Simulation summary

r2SCAN+rVV10 gives RbK2Au3Sb2 (R-3m) a net magnetic moment μ of 0.00 μ_B/atom. r2SCAN meta-GGA predicts that NaFe3O2N2 (Pc) has a density of 4.30 g/cc, an energy above the convex hull of competing phases of 90 meV per atom and a cohesive energy of the solid of 4.67 eV/atom. r2SCAN+rVV10 gives RhTe3 (Pnnm, orthorhombic) an average volume per atom of 25.8 Å3/atom. r2SCAN+rVV10 predicts that Cr3O(SeO3)2F5 (P1, triclinic) has a density of 4.05 g/cc, an energy above the convex hull of competing phases of 91 meV per atom and a cohesive energy of the solid of 4.35 eV/atom. DFT (PBE) predicts that Li7Si2 (P-3m1, trigonal) has an average volume per atom of 14.7 Å3/atom. r2SCAN meta-GGA predicts that RbNa5O3 (I-4m2) has a net magnetic moment μ of 0.00 μ_B/atom. r2SCAN meta-GGA predicts that NaPt2Te (R-3m, rhombohedral) has a formation energy per atom of -0.23 eV/atom. a learned potential, on a structure that the potential relaxed and DFT didn't gives Li2O (P21/m, monoclinic) a volume after relaxation with a machine-learning interatomic potential instead of DFT of 7.82 Å3/atom, an E_f (MLIP energy and geometry, not DFT-relaxed) of -2.003 eV/atom and an energy relative to competing phases from a machine-learning potential, on a geometry optimized with the potential but not with DFT of 88 meV per atom. When Li2O (Fm-3m) is measured, the volume is 8.22 Å³/atom (diffraction). When Li2O (anti-fluorite, Fm-3m) is measured, the formation enthalpy is -142.6 kcal/mol (298 K).